Calculations on nickel monoaluminide (Cmcm) with r2SCAN yield a V/N of 12.2 A^3/atom. When NiAl (Pm-3m) is measured, the volume is 11.96 Å³/atom (diffraction).
Calculations on C4A3 (I-43m) (ion: O, by: vacancy, directions: 1) with r2SCAN (on a learned potential's structures, which DFT didn't relax again where its forces were small, with any size correction from that potential's own relaxations) (remark: here with no correction for the supercell's size) yield an O vacancy migration barrier along the lowest-energy path of 2.24 eV.
With r2SCAN, we obtain for Sn7HfMg7GeF48 (P1) a magnetic moment per atom of 0.00 μB/atom.
Calculations on AcNaTe2 (R-3m) with r2SCAN+rVV10 yield a density of 5.78 g cm⁻³, an energy relative to the most stable decomposition products of -14 meV atom⁻¹ and a cohesive energy of 4.15 eV/atom.
Calculations on Ti8Ge16O47Se (P1) with HSE06 yield a ΔE_f of -2.13 eV/atom.
Calculations on AlGa2N3(110) (Cmc21) with r2SCAN+rVV10 yield a surface energy γ of 2.33 J/m².
With r2SCAN, we obtain for TiTbSi(001) (P4/nmm) a surface energy γ of 0.79 J/m².
With r2SCAN, we obtain for TaTiN3(0001) (R-3) an IP of 7.35 eV.
With HSE06, we obtain for AlFe6VTi2Si2 (Immm) a calculated smallest direct band-gap energy E_g,dir of 2.12 eV.
Calculations on TiK2SeS2(11-1) (C2/c) with band alignment in G0W0 (on r2SCAN's bands) (remark: about 0.6 eV more on a face of like energy; the crystal distorts in a learned potential) yield a G₀W₀ ionisation potential (IP) of 5.43 eV and an electron affinity χ of the lowest-energy surface from G_0W_0 of 2.92 eV.
Calculations on a C dopant on a N site in NbLi2PN4 (Pc) with the study of a defect (r2SCAN, along one configuration coordinate) yield a RT width of the acceptor PL band of 0.55 eV and a total Huang-Rhys (HR) factor of the defect centre of 7.6.
Calculations on TiTl2O5 (Pnma) with HSE06 yield a calculated energy band gap of 1.83 eV.
With r2SCAN+rVV10, we obtain for SrY4Ga5 (Cmcm) a bulk elastic modulus of 57 GPa.
Calculations on wurtzite beryllium telluride (P63mc) with HSE06 yield a calculated smallest direct band-gap energy E_g,dir of 3.56 eV. Measurements on BeTe (zinc blende, F-43m) find a smallest direct gap of 4.1 eV (300 K, optical reflection).
With HSE06, we obtain for MgPH (P4/nmm) a calculated energy band gap of 1.77 eV.
Calculations on diplatinum silicide(101) (I4/mmm) with RPBE (remark: on (101), nearest to Pt) yield a dissociative chemisorption energy of CH4 with fragments on neighbouring sites at the RPBE level of 1.07 eV.
With HSE06, we obtain for Al3MgNaN4 (P-1) a calculated smallest direct band-gap energy E_g,dir of 4.15 eV and a density of 2.97 g cm⁻³.
With HSE06, we obtain for AlLaCaGeO6 (R3) a calculated energy band gap of 5.68 eV.
With r2SCAN+rVV10, we obtain for Sr4As2O (I4/mmm) a bulk elastic modulus of 53 GPa.
With r2SCAN+rVV10, we obtain for In2La3KTe3 (P3m1) a ΔE_f of -1.41 eV/atom.
Calculations on GaSi3O3N3 (P-6m2) with HSE06 yield a calculated energy band gap of 1.90 eV.
Calculations on Al4Ni5Ge2 (P-3m1) with r2SCAN yield a magnetic moment per atom of 0.00 μB/atom.
With r2SCAN, we obtain for RhCo2 (Cmcm) a V/N of 12.0 A^3/atom.
With r2SCAN+rVV10, we obtain for AlZn2SbTe2(33-1) (Cc) a surface energy γ of 0.55 J/m².
With r2SCAN, we obtain for Hf4AsN4Te (Pmmm) a calculated energy band gap of 0.00 eV.
Calculations on BeRb2SiTe2Se2 (C2/c) with r2SCAN+rVV10 yield a Wulff shape elongation of 1, a flatness of the minimum-surface-energy crystal shape of 1.44, a largest {hkl} Wulff area fraction of 29 %, an average surface energy of the equilibrium crystal shape of 0.30 J/m², a formation energy ΔE_f for a 5 nm crystallite of -0.836 eV/atom and a sphericity Ψ of the equilibrium particle shape of 0.90.
Calculations on BiSbTe (Pnma) with r2SCAN+rVV10 yield a bulk elastic modulus of 28 GPa.
With r2SCAN, we obtain for cobalt monogermanide(20-21) (P-62m) (spin-unpolarized) a surface energy γ of 1.74 J/m².
With r2SCAN+rVV10, we obtain for K2Ba3Hf2O5ClF5 (P4/nmm) a ΔE_f of -3.66 eV/atom.
Calculations on Mo2Al4O9 (C2/m) with r2SCAN+U yield a largest site-resolved magnetic moment of 1.68 Bohr magnetons, a volume magnetization μ_0M of 0.00 T and a ferromagnetic stabilization energy relative to the lowest competing magnetic order of -184 meV per magnetic atom.
Calculations on ordered Ba0.5Ca0.5La3Sc2Mg2Ge4H3 (P4mm) with r2SCAN yield a ΔE_f of -0.77 eV/atom.
Calculations on Ti7PdSr16O32 (P4/mmm) with r2SCANh yield a ΔE_f of -3.20 eV/atom.